r2SCAN meta-GGA run on alpha-ZrSi (space group Pnma, no. 62) finished: V/N = 17.6 Å^3/atom; vs expt.: volume 17.41 Å³/atom (diffraction)
RPBE run on TiNiSb (space group F-43m) finished: V/N = 18.0 Å^3/atom; vs expt.: volume 16.87 Å³/atom (diffraction)